Calculated properties

| formula | space group | case | expt. | functional | remark | result |
|---|---|---|---|---|---|---|
| CaCuBi | Pnma | (010) surface, 6.9 Å film | - | DFT (PBEsol) | - | calculated smallest direct gap 0.261 eV |
| Ga5P2Sb3 | Imm2 | - | GaP0.40Sb0.60 (alloy, zinc blende, F-43m): band gap 1.04 eV (film, 300 K, spectroscopic ellipsometry) | HSEsol | - | calculated smallest direct gap 0.745 eV; hole mass (harmonic mean over directions) 0.130 m_e |
| CsRbAuP | Ama2 | - | - | HSE06 hybrid DFT | - | calculated smallest direct gap 1.515 eV |
| LiP | P2_1/c, #14 | (010) face, 12.3 Å film | - | HLE17 | doubtful: the gap is so narrow that the bands may be crossed or inverted | calculated smallest direct gap 0.026 eV |
| KNaMoO2F4 | P4/nmm, #129 | (100) face, 12.0 Å film | - | HISS | doubtful: the cells may differ in a second way, such as a distortion that only some of them made, so their differences needn't come from the stated change | calculated smallest direct gap 5.355 eV |
| ordered HfSe1.5Te0.5 | Pm, #6 | nanosheet, 2 layers | - | HSE06+D3 | - | calculated smallest direct gap 0.659 eV |
| Pb3Sn2S3Se2 | I4mm, #107 | (110) face, 11.8 Å film | - | r2SCAN+rVV10 | - | calculated smallest direct gap 1.362 eV |
| K4OBr2 | I4/mmm, #139 | (100) face, 7.7 Å film | - | HSEsol+SOC | - | calculated smallest direct gap 2.004 eV |
| CdSnS2 | P6_3mc, #186 | (11-20) face, 10.2 Å film | - | HISS | - | calculated smallest direct gap 2.382 eV |
| Ac2SiBr2 | P-3m1, #164 | nanosheet, 3 layers | - | HISS | - | calculated smallest direct gap 1.023 eV |
| MgHfO3 | R-3, #148 | (10-11) face, 4.4 Å film | - | HSE06 hybrid DFT | - | calculated smallest direct gap 5.407 eV |
| Tl3SeF | P21/m | (010) surface, 4.2 Å film | - | DFT (PBEsol) | - | calculated smallest direct gap 1.960 eV |
| ordered Rb0.2Na0.8I | C2/m, #12 | (110) face, 8.8 Å film | - | HISS+SOC | - | calculated smallest direct gap 4.492 eV |
| Sn2SSe3 | Cm | sheet, 1 layer | - | rVV10 | - | calculated smallest direct gap 0.767 eV |
| CsNaPH | P3m1 | (11-20) surface, 20.3 Å film | - | HISS | - | calculated smallest direct gap 1.884 eV |
| Ba2MgS2I2 | I4/mmm, #139 | (100) face, 12.4 Å film | - | vdW-DF3-opt1 | - | calculated smallest direct gap 2.371 eV |
| ordered WSe0.5Te1.5 | Cm, #8 | - | - | MVS | - | calculated smallest direct gap 1.215 eV |
| SrInAlTe4 | P4/nbm, #125 | (100) face, 12.4 Å film | - | HSE06 hybrid DFT | - | calculated smallest direct gap 2.053 eV |
| SrCuBi | P6_3/mmc, #194 | (11-20) face, 6.9 Å film | - | HSE06 hybrid DFT | - | calculated smallest direct gap 0.494 eV |
| BiSbS3 | C2/m | - | - | GW (G₀W₀@r2SCAN) | - | calculated smallest direct gap 1.699 eV |
| BaSrBiAt | R3m | (11-20) surface, 7.5 Å film | - | sX-LDA | - | calculated smallest direct gap 0.478 eV |
| ordered GeSe0.5Te0.5 | R3m, #160 | - | - | HSE06 hybrid DFT | - | calculated smallest direct gap 1.459 eV |
| GaGeSe | R-3m, #166 | - | - | HISS | - | calculated smallest direct gap 1.398 eV; hole mass (harmonic mean over directions) 0.262 m_e |
| LiI | Fm-3m | - | band gap 5.9 eV | GW (G₀W₀@r2SCAN) | - | calculated smallest direct gap 6.438 eV |
| AgNO3 | P2_12_12, #18 | (001) face, 15.3 Å film | - | HSEsol | - | calculated smallest direct gap 3.958 eV |
| ordered CaSe0.8Te0.2 | I4/m, #87 | (001) face, 9.0 Å film | - | DFT (PBEsol) | - | calculated smallest direct gap 1.952 eV |
| Cd3SSe2 | Cc, #9 | (010) face, 12.7 Å film | - | HSE06 hybrid DFT | - | calculated smallest direct gap 2.098 eV |
| chalcopyrite In0.5Ga0.5Sb | - | (110) face, 6.7 Å film | bulk In0.5Ga0.5Sb (alloy, F-43m): band gap 0.34 eV | MS-PBEl | - | calculated smallest direct gap 0.557 eV |
| ordered Mg0.4Cd0.6S0.2Te0.8 | R3m, #160 | - | - | r2SCAN meta-GGA | - | calculated smallest direct gap 1.449 eV |
| Sb2Te5 | C2/m, #12 | nanosheet, 3 layers | - | HSE06+D3(BJ) | - | calculated smallest direct gap 0.883 eV |
| ZrO2 | - | film, in (001) orientation,, about 8 Å thick, with Se for the outermost O | - | WC | - | calculated smallest direct gap 0.816 eV |
| Pb3Sn2S5 | C2/m, #12 | (010) face, 8.2 Å film | - | HSE06 hybrid DFT | - | calculated smallest direct gap 1.645 eV |